r2SCAN predicts that W5Nb2 in R-3m has a volume of 16.4 Å^3/atom.
r2SCAN gives Be2Ge2P3Bi in C2 a volume of 19.7 Å^3/atom.
Stillinger-Weber (force field) predicts that ordered Hg0.75Zn0.25Se in Amm2 (+1% (100) biaxial strain) has a volume of 27.0 Å^3/atom.
MACE-MPA-0 (machine-learned potential) gives CuRb2Cl3 in I4/mmm a volume of 31.9 Å^3/atom.
PET-OMat-S (machine-learned potential) gives NiRu3MoSi7 in Pmm2 (remark: doubtful: it relaxed to a cell whose proportions differ from the given one's by over 8%) a volume of 15.1 Å^3/atom.
PET-OMat-S (machine-learned potential) predicts that ordered MgS0.125Se0.875 in P3m1 has a volume of 26.4 Å^3/atom.
PET-OMat-S (machine-learned potential) predicts that Al8N2P4SbAs in Amm2 (-0.75% uniaxial strain along [001]) has a volume of 18.8 Å^3/atom.
PET-OMat-S (machine-learned potential) predicts that InPd3Ag3Sb in Imm2 has a volume of 18.0 Å^3/atom.
MEAM (force field) gives Ti in R-3m (-1.6% [1-100] uniaxial strain) a volume of 17.5 Å^3/atom. As measured, unstrained Ti (P63/mmc) has a volume of 17.64 Å³/atom (diffraction).
PET-OMAD-S (machine-learned potential) predicts that ordered SnZnSe0.5Te1.5 in Cmmm has a volume of 25.6 Å^3/atom.
LDA predicts that LiZnBN2 in I-4m2 has a volume of 11.6 Å^3/atom.
rVV10 gives C18H10F3NO6S4 in P-1 (under 2 GPa pressure) a volume of 10.4 Å^3/atom. In experiments on C18H10F3NO6S4 (P-1) at ambient pressure, the volume is 11.74 Å³/atom (300 K, diffraction).
rVV10 gives C7H7ClO4 in P-1 (+3% (010) biaxial strain) a volume of 10.4 Å^3/atom. Measurements on unstrained C7H7ClO4 (P-1) find a volume of 10.36 Å³/atom (120 K, diffraction).
rSCAN predicts that ordered Si0.125Ge0.875 in P-4m2 (under 6 GPa pressure) has a volume of 21.0 Å^3/atom.
PBEsol predicts that AlFe14Mn in Cmmm has a volume of 10.9 Å^3/atom.
PBEsol predicts that purple plague (Al2Au) in Fm-3m has a volume of 18.0 Å^3/atom. In experiments on it, the volume is 18.00 Å³/atom (diffraction).